First-principles data

r2SCAN meta-GGA gives Ca₅Ga₂As₆ (space group Pbam) a calculated lowest direct band-gap energy E_dir of 0.382 eV.
DFT (PBEsol) gives B1 gallium phosphide a mass density of 5.088 g/cm³, an average nearest-neighbor distance of 2.542 angstrom, a cell parameter a of 5.085 angstrom and a mean distance d_avg of the 6 nearest atoms from the Ga site of 2.542 angstrom. Measurements on GaP (cubic -43m, F-43m) find a density of 4130 kg/m³.
DFT (PBEsol) gives CaZnO₂ (space group R-3m) a mass density of 4.998 g/cm³, an average nearest-neighbor distance of 2.224 angstrom, a cell parameter a of 3.224 angstrom, a c-axis length of 15.22 angstrom and a minimum nearest-neighbour distance for Zn of 2.195 angstrom.
DFT (PBEsol) gives rock-salt scandium nitride an average volume per atom of 11.1 Å^3/atom. When it is measured, the volume is 10.94 Å³/atom (diffraction).